First-principles data

ordered Sc$_{0.5}$Ga$_{0.5}$N (R$\bar{3}$m, rhombohedral), -2% strain applied along the [0001] axis; GGA-PBEsol (remark: without LO-TO splitting); ω$_{max}$(Γ): 647 cm-1
LaNiO$_4$ (P$\bar{1}$, triclinic); GGA-PBEsol (remark: without LO-TO splitting); ω$_{max}$(Γ): 896 cm-1
TaHf$_2$W$_3$ (P4/mmm, tetragonal), in the unit cell of TaNb$_2$W$_3$; r2SCAN meta-GGA (remark: without LO-TO splitting); ω$_{max}$(Γ): 190 cm-1
ZnSc$_4$As$_4$S (R3m, rhombohedral); r2SCAN meta-GGA (remark: without LO-TO splitting); ω$_{max}$(Γ): 378 cm-1
cubic perovskite SrFeO$_3$ (Pm$\bar{3}$m, cubic); HSE12 (remark: without LO-TO splitting); ω$_{max}$(Γ): 548 cm-1; vs experiment: highest zone-centre phonon = 559 cm⁻¹ (cubic perovskite, 300 K, far-infrared ellipsometry)
ordered HgSe$_{0.75}$S$_{0.25}$ (Amm2, orthorhombic), -3% strain applied along the [010] axis; MACE-MPA-0 (machine-learned potential) (remark: without LO-TO splitting); ω$_{max}$(Γ): 214 cm-1
YRhC$_2$ (Amm2, orthorhombic), +2% strain along [010], no Poisson relaxation; r2SCAN meta-GGA (remark: without LO-TO splitting); ω$_{max}$(Γ): 1411 cm-1
LaMnGa (P4/nmm, tetragonal); r2SCAN meta-GGA (remark: not the ground state; doubtful; without LO-TO splitting); ω$_{max}$(Γ): 195 cm-1
InGa$_6$As$_5$Sb$_2$ (Imm2, orthorhombic), biaxial ε$_∥$ = -1%, (001) plane; r2SCAN meta-GGA (remark: without LO-TO splitting); ω$_{max}$(Γ): 270 cm-1
Co4Ga3Ge (P4/mmm), +1% uniaxial strain along [110], other dimensions held; r2SCAN meta-GGA (remark: without LO-TO splitting); ω$_{max}$(Γ): 247 cm-1
Al3PAs2 (I-4m2), +0.8% biaxial strain in the (110) plane; GFN1-xTB (tight binding) (remark: without LO-TO splitting); ω$_{max}$(Γ): 398 cm-1
GaAl2N3 (P63mc), -1% biaxial strain in the (0001) plane; GGA-PBEsol (remark: without LO-TO splitting); ω$_{max}$(Γ): 848 cm-1
AgMgVSO$_3$ (P1, triclinic); MACE-MPA-0 (machine-learned potential) (remark: without LO-TO splitting); ω$_{max}$(Γ): 806 cm-1
ZnBiP (I212121); DFT-LDA (remark: without LO-TO splitting); ω$_{max}$(Γ): 339 cm-1
Ta$_3$Cu (P4/mmm, tetragonal); PET-OMat-S (machine-learned potential) (remark: without LO-TO splitting); ω$_{max}$(Γ): 179 cm-1
AgNi$_2$In (P6$_3$/mmc, hexagonal); SevenNet-0 (machine-learned potential) (remark: without LO-TO splitting); ω$_{max}$(Γ): 202 cm-1
NiWO$_4$ (P2/c, monoclinic), biaxial ε$_∥$ = +1%, (001) plane; r2SCAN meta-GGA (remark: not the ground state; without LO-TO splitting); ω$_{max}$(Γ): 869 cm-1; vs experiment: unstrained NiWO4 (wolframite, monoclinic P2/c): highest zone-centre phonon = 890 cm⁻¹ (powder, Raman spectroscopy)
WPdPt (Cmcm, orthorhombic); HSE06 hybrid DFT (remark: without LO-TO splitting); ω$_{max}$(Γ): 237 cm-1
Hf$_2$ZrSe$_2$Te$_4$ (P3m1, trigonal), +1.6% strain along [11$\bar{2}$0], no Poisson relaxation; rVV10 (remark: without LO-TO splitting); ω$_{max}$(Γ): 218 cm-1
MoS$_2$ (P6$_3$mc, hexagonal); r²SCAN+rVV10 (remark: without LO-TO splitting); ω$_{max}$(Γ): 408 cm-1; vs experiment: MoS2 (P63/mmc): highest zone-centre phonon = 470 cm⁻¹ (300 K, infrared reflectivity)
Cs2K2OIBr (I4mm); r2SCAN meta-GGA (remark: without LO-TO splitting); ω$_{max}$(Γ): 261 cm-1
Hg4ZnS4Te (Imm2); r2SCAN meta-GGA (remark: without LO-TO splitting); ω$_{max}$(Γ): 269 cm-1
CMo$_2$ (P$\bar{3}$m1, trigonal); GGA-PBEsol (remark: without LO-TO splitting); ω$_{max}$(Γ): 624 cm-1
LaYC$_4$ (Cmmm, orthorhombic); r2SCAN meta-GGA (remark: without LO-TO splitting); ω$_{max}$(Γ): 1699 cm-1
TiPt$_2$S$_2$Se$_4$ (P3m1, trigonal); GFN1-xTB (tight binding) (remark: doubtful: it relaxed to a cell whose proportions differ from the given one's by over 8%; without LO-TO splitting); ω$_{max}$(Γ): 272 cm-1
MoSnO4 (P213); r2SCAN meta-GGA (remark: without LO-TO splitting); ω$_{max}$(Γ): 933 cm-1; vs experiment: MoSnO4 (P213): highest zone-centre phonon = 911 cm⁻¹ (nanostructure, Raman)
LaIr2Ga2 (I4/mmm); HSE06 hybrid DFT (remark: without LO-TO splitting); ω$_{max}$(Γ): 254 cm-1
ordered Cs$_{0.5}$K$_{0.5}$Br (R$\bar{3}$m, rhombohedral), at a pressure of 1 GPa; HSE12 (remark: without LO-TO splitting); ω$_{max}$(Γ): 125 cm-1
InAlGa2TeSe3 (Cm); PET-MAD-S 1.6+D3(BJ) (machine-learned potential) (remark: without LO-TO splitting); ω$_{max}$(Γ): 377 cm-1
Ruddlesden–Popper Sr3Ti2O7 (I4/mmm), +1.6% biaxial strain in the (001) plane; r²SCAN+D3(BJ)-ATM (remark: without LO-TO splitting); ω$_{max}$(Γ): 712 cm-1
TiAs (P$\bar{6}$m2, hexagonal); MACE-MPA-0 (machine-learned potential) (remark: without LO-TO splitting); ω$_{max}$(Γ): 205 cm-1
Mg3SSe2 (Immm); GGA-PBEsol (remark: without LO-TO splitting); ω$_{max}$(Γ): 260 cm-1